Computed values

We ran PBE0 on LaBi2FeO6 (space group R3) (at 20 GPa) and found that its largest spin moment on one atom is 4.157 μB.

As measured, KMnF3 (perovskite, Pm-3m) has an ordered moment of 5.1 μB (for Mn, neutron diffraction). When cubic potassium manganese fluoride (ferromagnetic) is calculated with GGA-PBE, the largest spin moment on one atom is 4.282 μB.

When Mn2FeAsO7 (space group Cm) is calculated with r²SCAN, the largest spin moment on one atom is 4.040 μB.

When monoclinic CdMnTe$_{2}$ (space group Cm) (+0.75% (001) biaxial strain) is calculated with GGA-PBEsol, the largest spin moment on one atom is 4.128 μB, the energy relative to the unstrained cell is 0.698 meV/atom and the mean in-plane stress, positive in tension is 0.491 GPa.

Measurements on BaMoP2O8 (C2/m) find an ordered moment of 1.42 μB (for Mo, with a calculated covalent form factor, at 1.5 K, by neutron diffraction, on a powder). We ran r²SCAN+rVV10 on yavapaiite-type BaMoP$_{2}$O$_{8}$ (+1.6% (001) biaxial strain) (remark: doubtful: differences from other cells or methods may come from unequal k-meshes, smearings or other settings) and found that its largest spin moment on one atom is 1.770 μB.

When Fe2IrPd (space group P4/mmm) (-0.8% biaxial strain in the (001) plane) is calculated with GGA-PBE, the largest spin moment on one atom is 2.840 μB, the energy relative to the unstrained cell is 1.446 meV/atom and the mean in-plane stress, positive in tension is -2.088 GPa.

We ran HSE on FeAlO3 (space group R32) (remark: not the ground state) and found that its largest spin moment on one atom is 4.000 μB.

We ran PBE+U on Sr3Mn2O6 (space group R-3c) and found that its largest spin moment on one atom is 4.540 μB.

When a sheet of CrGaS2Br2 is calculated with r²SCAN, the largest spin moment on one atom is 2.991 μB.

We ran r²SCAN on trigonal Mg$_{3}$MnZn$_{2}$O$_{6}$ (space group P3m1) (P3m1 site ordering, fraction of unlike pairs = 25%) (remark: not the ground state) and found that its largest spin moment on one atom is 3.971 μB.

When hexagonal LuCo$_{4}$B (space group P6/mmm) is calculated with GGA-PBE, the largest spin moment on one atom is 1.650 μB.

When monoclinic Ba$_{2}$V$_{3}$O$_{9}$ (space group P2$_{1}$) is calculated with PBE+U, the largest spin moment on one atom is 1.020 μB.

Experiment gives H2NiO2 (P-3m1) an ordered moment of 2 μB (beta, brucite type, powder, for Ni, neutron diffraction). When beta-H$_{2}$NiO$_{2}$ (initial structure: C2/m) is calculated with LDA, the largest spin moment on one atom is 1.593 μB.

When trigonal TlMnVF$_{6}$ (space group P321) is calculated with r²SCAN, the largest spin moment on one atom is 4.620 μB.

When MgCd3Mn4O8 (space group P3m1) is calculated with GGA-PBEsol (remark: not the ground state), the largest spin moment on one atom is 4.313 μB.

We ran GGA-PBE on tetragonal MgMn$_{3}$S$_{4}$ (space group P$\bar{4}$m2) and found that its largest spin moment on one atom is 3.850 μB.